DFT results

Q: What does r2SCAN+D3(BJ) give for trigonal CdMgSSe in P3m1, No. 156?
A: The theoretical minimum direct band gap is 1.878 eV.

Q: What does HSE06@PBE give for monoclinic Mg2GeSiO6 in Cc, No. 9?
A: The theoretical minimum direct band gap is 5.704 eV.

Q: What does HSE06@PBE give for monoclinic Li5SbO5 in C2/m, No. 12?
A: The theoretical minimum direct band gap is 4.897 eV.

Task: estimate the PBEsol+D3 result for monoclinic KHS in P21/m, No. 11.
Answer: theoretical minimum direct band gap 3.296 eV

Q: What does HSE06 hybrid DFT give for cubic TiPbO3 in Pm-3m, No. 221?
A: The theoretical minimum direct band gap is 2.773 eV.

Q: What does DFT (PBE) give for a two-dimensional (2D) nanosheet of PbCl2 (using the PbBr2 cell parameters)?
A: The theoretical minimum direct band gap is 3.676 eV.

Q: What does HSEsol give for orthorhombic BiBaO2Cl in Cmcm, No. 63 ((001) plane strained biaxially by +2%, remaining dimensions unchanged)?
A: The theoretical minimum direct band gap is 4.394 eV.
In the lab, unstrained BiBaO2Cl (Cmcm) shows a band gap of 3.71 eV (powder, UV-vis diffuse reflectance).

Q: What does DFT-LDA give for rhombohedral Zr3Ge3N8 in R3, No. 146 ((0001) in-plane biaxial strain of -2%)?
A: The theoretical minimum direct band gap is 2.429 eV.

Q: What does PBE0@PBE give for orthorhombic AlAgLi2N2 in Pmn21, No. 31?
A: The theoretical minimum direct band gap is 2.170 eV.

Q: What does HSE06 hybrid DFT give for BaTiO3 in Amm2?
A: The theoretical minimum direct band gap is 4.406 eV.
Measurements on BaTiO3 (tetragonal, P4mm) find a smallest direct gap of 3.05 eV (single crystal, 298 K, from k^2 extrapolation, optical absorption edge).

Q: What does PBE+U give for orthorhombic LuBO3 in Pnma, No. 62 (pressure: 3 GPa)?
A: The theoretical minimum direct band gap is 4.887 eV.

Task: estimate the HSE06@PBE result for rhombohedral Sn2SeO3 in R-3m, No. 166.
Answer: theoretical minimum direct band gap 2.712 eV

Task: estimate the DFT (PBE) result for hexagonal Ge6SiO8 in P63mc, No. 186.
Answer: theoretical minimum direct band gap 2.666 eV

Task: estimate the DFT (PBEsol) result for monoclinic NaSi in C2/c, No. 15 ((001) plane strained biaxially by +2.4%, remaining dimensions unchanged).
Answer: theoretical minimum direct band gap 1.102 eV

Q: What does HSE06@PBE give for rhombohedral Sr3CaO8 in R-3, No. 148?
A: The theoretical minimum direct band gap is 5.309 eV.

Task: estimate the HSE06@PBE result for K2SnCl6 in P4/mnc (on the lattice of K2SnBr6).
Answer: theoretical minimum direct band gap 4.223 eV

Task: estimate the GW (G₀W₀@LDA) result for rock-salt BaS in Fm-3m (at 0.5 GPa).
Answer: theoretical minimum direct band gap 3.754 eV
Measurements on BaS (NaCl type, Fm-3m) at ambient pressure find a smallest direct gap of 3.94 eV (single crystal, 2 K, direct gap at X point).

Q: What does DFT (PBE) give for rhombohedral Au4BeO6 in R-3m, No. 166?
A: The theoretical minimum direct band gap is 0.544 eV.

Q: What does DFT (PBE) give for tetragonal PbSiC2 in P-4m2, No. 115?
A: The theoretical minimum direct band gap is 0.953 eV.

Q: What does LAK give for trigonal Al3GaN4 in P3m1, No. 156 (-1.6% strain applied along the [0001] axis)?
A: The theoretical minimum direct band gap is 4.375 eV.
As measured, Al0.75Ga0.25N (alloy, wurtzite, P63mc) has a band gap of 5.25 eV (film, 300 K, deep-UV photoluminescence).

Task: estimate the HSE06@PBE result for monoclinic ZrHfO4 in Pc, No. 7 ((001) in-plane biaxial strain of +0.5%).
Answer: theoretical minimum direct band gap 6.215 eV

Task: estimate the PBE0 result for GeSi7 in Amm2.
Answer: theoretical minimum direct band gap 2.077 eV

Task: estimate the MS2 result for trigonal GaInCu2O4 in P-3m1, No. 164.
Answer: theoretical minimum direct band gap 1.195 eV

Q: What does GW (G₀W₀@PBE) give for monoclinic ScB3O6 in C2, No. 5?
A: The theoretical minimum direct band gap is 7.891 eV.

Q: What does HSE06@PBE give for monoclinic AsTaCl8 in P2, No. 3 (using the SbTaCl8 cell parameters)?
A: The theoretical minimum direct band gap is 3.584 eV.

Task: estimate the DFT-LDA result for MgS in P63mc (started as P63mc).
Answer: theoretical minimum direct band gap 3.350 eV

Q: What does DFT (PBEsol) give for monoclinic GeSi2N4 in Pm, No. 6?
A: The theoretical minimum direct band gap is 3.605 eV.

Q: What does GW (G₀W₀@PBE) give for ScAl2GaO6 in R3?
A: The theoretical minimum direct band gap is 6.682 eV.

Q: What does rev-vdW-DF2 give for SnSSe in P-3m1 (at 2 GPa)?
A: The theoretical minimum direct band gap is 0.861 eV.

Task: estimate the PW91 result for TlGaSeTe in Fmmm (+1.6% uniaxial strain along [100], other dimensions held).
Answer: theoretical minimum direct band gap 0.403 eV

Task: estimate the DFT (PBEsol) result for orthorhombic NbPb2ScO6 in Amm2, No. 38 ((001) in-plane biaxial strain of -0.5%).
Answer: theoretical minimum direct band gap 2.683 eV
Experiment gives unstrained NbPb2ScO6 (alloy, Pm-3m) a band gap of 3.2 eV (optical absorption edge).

Task: estimate the r2SCAN meta-GGA result for cubic SrF2 in Fm-3m.
Answer: theoretical minimum direct band gap 7.695 eV